compound	space group	case	functional	remark	net magnetization [μB per atom]	expt.
NiCoCaGe2	I-4m2	(100) slab, 5.9 Å thick	r²SCAN	doubtful	0.11	-
MnTiTe8	P422	-	r²SCAN	-	0.36	-
CoPt	-	(001) film, about 7 Å thick, with Rh for the outermost Pt	r2SCAN+SOC	doubtful	1.53	-
CoIr2Ti4	R-3m	-	r2SCAN+rVV10	-	0.15	-
GaMnMoC	P-3m1	(11-20) slab, 5.9 Å thick	r²SCAN	-	0.74	-
WV3Se8	Cm	sheet, 1 layer	r2SCAN+D3(BJ)	-	0.24	-
dhcp FeH	P63/mmc	(11-20) surface, 6.5 Å film	r²SCAN	-	1.33	-
Ni3Fe2Mn	P4/mmm	(101) slab, 9.5 Å thick	SCAN+rVV10	-	1.93	-
InCo2Y2	P4/mbm	-	GGA-PBEsol	doubtful	0.14	-
Ni4Te3SO4	I4mm	-	GGA-PBEsol	-	0.02	-
GaAlTi6C	F-43m	-	GGA-PBEsol	-	0.21	-
CuNi	-	(001) slab, thickness of about 12 Å, with substitution of the outermost Cu by Ag	r²SCAN	-	0.18	-
Fe7Ir	I4/mmm	-	r2SCAN+rVV10	-	2.51	-
HfMnAu4	P4/mmm	(101) surface, 9.6 Å film	BLYP	-	0.67	-
Fe2Pt2Pd5	C2/m	(100) surface, 8.2 Å film	vdW-DF	-	0.97	-
FeMn3Mo2	R-3m	-	MS2	-	0.38	-
HfNbMnCo	F-43m	(110) surface, 8.7 Å film	r2SCAN+rVV10	-	0.65	-
FeLiCs2Cl6	-	(110) slab, thickness of about 14 Å, with substitution of the outermost Cl by F	LDA	-	0.50	-
CoNb8	I4/mmm	(100) slab, 4.8 Å thick	HSE	-	0.27	-
Pt3Co	I4/mmm	-	r2SCAN-L	-	0.70	Co0.25Pt0.75 (Pm-3m): saturation moment per atom 0.7 μB
Co6Fe2Sc5Zr3	C2	-	r²SCAN	-	0.17	-
Pb2RuKO6	P21/c	-	HSE	-	0.14	-
Ru4Co	-	(0001) film, about 11 Å thick ({111} on the underlying cubic axes), with Ir for the outermost Ru	HSE	-	0.74	-
MnGe2	I4/mcm	-	LDA	-	0.49	-